First-principles data

Q: What does GGA-PBE give for BaS₂ (space group C2/c, No. 15) (+6.75% shear strain between [100] and [010])?
A: The strain energy per atom is 5.083 meV atom⁻¹ and the stress in shear is 0.802 GPa.

Task: estimate the LDA result for ordered Si₀.₃₇₅Ge₀.₆₂₅ (space group P4̄3m, No. 215) (-1% biaxial strain in the (001) plane) (remark: without LO-TO splitting).
Answer: top zone-centre optical mode 416 cm-1

Task: estimate the GGA-PBEsol result for PbSe₂O₅ (space group P2₁/c, No. 14).
Answer: mh* (harmonic average over directions) 1.464 m_0

Q: What does optB88-vdW give for CuZnO₂ (space group P4̄m2, No. 115) (remark: doubtful: the run may have ended in a false, metastable or unconverged electronic or spin state)?
A: The electronic density of states near the Fermi level (within about 0.2 eV) is 0.914 states/eV per atom, the mean Fermi speed is 1.655 10⁵ m/s and the largest atomic spin magnetic moment is 0.000 μ_B.

Task: estimate the GGA-PBEsol result for BaS (space group P63/mmc) (started as NiAs type).
Answer: average volume per atom 32 Å3/atom
Experiment gives BaS (Fm-3m) a volume of 32.58 Å³/atom (diffraction).

Task: estimate the GGA-PBEsol result for LiNbO3-type ZnSnO₃ (space group R3c, No. 161) (+2% uniaxial strain along [11-20], other dimensions held).
Answer: mean nearest-neighbor separation 2.021 Å, shortest Sn nearest-neighbour distance 2.060 Å and maximum first-shell Sn–neighbour separation r_max 2.133 Å

Task: estimate the PET-OMAD-S+D3(BJ) (machine-learned potential) result for ordered Cd₀.₄Zn₀.₆Se₀.₈Te₀.₂ (space group Imm2, No. 44).
Answer: average volume per atom 25 Å3/atom

Task: estimate the RPBE result for hcp Ta (space group P63/mmc).
Answer: average volume per atom 19 Å3/atom
Experimentally, Ta (P-421m) has a volume of 18.41 Å³/atom (diffraction).

Q: What does MACE-MPA-0 (machine-learned potential) give for Zn₄Ga₂O₇ (space group P6₃/mmc, No. 194)?
A: The GH is 45.59 GPa, the aggregate Young's modulus Y (VRH) is 123.9 GPa, the C11 is 206.6 GPa, the C12 is 139.1 GPa, the C13 is 94.21 GPa and the C33 is 251.7 GPa.

Q: What does r2SCAN+D4 give for CuAu-I Ga₀.₅Al₀.₅As (-3% uniaxial strain along [100])?
A: The average volume per atom is 22 Å3/atom.

Task: estimate the LDA result for TaAs (space group I4₁md, No. 109) (-2.25% biaxial strain in the (001) plane, other dimensions held).
Answer: lowest zone-center optical phonon frequency (negative if imaginary) 134.2 cm-1

Q: What does PET-OMat-S (machine-learned potential) give for NbC (space group Fm3̄m, No. 225) (on the lattice of HfC) (remark: without LO-TO splitting)?
A: The top zone-centre optical mode is 387 cm-1.
Experiment gives unstrained NbC (Fm-3m) a zone-centre TO phonon of 17 THz, or 567 cm⁻¹ (zone-centre optical mode, TO and LO not distinguished).

Task: estimate the GGA-PBE result for LiCo₆P₄ (space group P6̄m2, No. 187) (+3% biaxial strain in the (10-10) plane).
Answer: electronic density of states near the Fermi level (within about 0.4 eV) 0.640 states/eV per atom, strain energy per atom 21.58 meV atom⁻¹ and mean in-plane stress σ∥ (positive = tensile) 9.935 GPa

Q: What does GGA-PBE give for a sheet of WMoTe4?
A: The mean nearest-neighbor separation is 2.731 Å, the vertical distance between the top and bottom atoms is 3.618 Å, the lattice constant a is 3.547 Å, the b is 6.146 Å and the average distance from the Te site to its 3 nearest neighbors is 2.733 Å.

Q: What does LDA give for half-Heusler TaFeSb?
A: The bulk modulus is 210 GPa.

Q: What does LDA give for Co3Ni3Cd2C2 (space group P4mm) (+0.5% biaxial strain in the (110) plane) (remark: doubtful)?
A: The average volume per atom is 11 Å3/atom.

Q: What does r2SCAN+rVV10 give for Sn₂SbTaO₆ (space group Pmm2, No. 25)?
A: The crystallographic density Dx is 6.851 g/cm^3, the mean nearest-neighbor separation is 2.032 Å, the lattice constant a is 3.876 Å, the b is 7.961 Å, the c is 4.996 Å and the average distance from the Sb site to its 5 nearest neighbors is 2.213 Å.

Task: estimate the MACE-MPA-0 (machine-learned potential) result for Ba₃In₂O₆ (space group I4/mmm, No. 139) (+1.2% uniaxial strain along [001]).
Answer: average volume per atom 18 Å3/atom
Experiment gives unstrained Ba3In2O6 (I4/mmm) a volume of 17.33 Å³/atom (diffraction).

Task: estimate the GGA-PBEsol result for ordered Ge₁.₅Sn₁.₅N₄ (space group P6̄, No. 174) (remark: doubtful).
Answer: mh* (harmonic average over directions) 1.759 m_0

Q: What does LDA give for ordered BiSbSe₀.₅Te₂.₅ (space group Cm, No. 8)?
A: The theoretical energy gap is 0.0 eV.

Q: What does SevenNet-l3i5 (machine-learned potential) give for Pt2Bi (space group P4/nmm) (remark: doubtful: it relaxed to a cell whose proportions differ from the given one's by over 8%)?
A: The average volume per atom is 20 Å3/atom.

Task: estimate the GGA-PBEsol result for MnFePd₃Ni₃ (space group P4̄m2, No. 115).
Answer: total magnetic moment per atom 1.2 Bohr magnetons per atom

Task: estimate the PBE+D3 result for Mg₂CdCaSe₄ (space group Cm, No. 8) (+3% biaxial strain in the (001) plane, other dimensions held).
Answer: electron effective mass m* 0.18 m_0

Task: estimate the r²SCAN result for NbN (space group Fm3̄m, No. 225).
Answer: electronic density of states near the Fermi level (within about 0.2 eV) 0.475 states/eV per atom and mean Fermi speed 8.497 10⁵ m/s

Q: What does optB88-vdW give for Ti2Cl3I3 (space group Amm2) (-1% uniaxial strain along [100])?
A: The total magnetic moment per atom is 0.0 Bohr magnetons per atom.

Q: What does LDA give for YSc₂InN₄ (space group R3m, No. 160) (remark: doubtful: it includes the strain energy of another functional's geometry)?
A: The formation enthalpy is -1.7 eV/atom.

Q: What does PET-OMAD-S (machine-learned potential) give for HfMoN (space group P3m1)?
A: The C44 is 67.90 GPa, the Poisson's ratio (Hill) is 0.323, the polycrystalline longitudinal sound velocity is 5.427 km/s, the isotropic aggregate VS is 2.775 km/s and the Debye temperature from elastic constants is 390.1 K.

Task: estimate the AM05 result for LaY₂ScO₆ (space group R3, No. 146).
Answer: mh* (harmonic average over directions) 1.671 m_0

Task: estimate the GLLB-SC result for GaAl₂N₂P (space group P2₁, No. 4) (+3% uniaxial strain along [100], other dimensions held).
Answer: theoretical minimum direct energy gap 3.947 eV

Q: What does GGA-PBEsol give for BaSr₂Ru₃O₉ (space group P4/mmm, No. 123) (+1% biaxial strain in the (100) plane, other dimensions held)?
A: The mean nearest-neighbor separation is 2.133 Å, the shortest Sr nearest-neighbour distance is 2.749 Å and the maximum first-shell Sr–neighbour separation r_max is 2.797 Å.

Q: What does GFN1-xTB (tight binding) give for rutile TiO₂ (space group P4₂/mnm, No. 136) (+3% uniaxial strain along [110])?
A: The average volume per atom is 9 Å3/atom.
In experiments on unstrained TiO2 (P42/mnm), the volume is 10.41 Å³/atom (diffraction).

Task: estimate the GW (G0W0 from PBE) result for tetragonal PbTiO₃ (+1.6% biaxial strain in the (001) plane).
Answer: theoretical energy gap 3.2 eV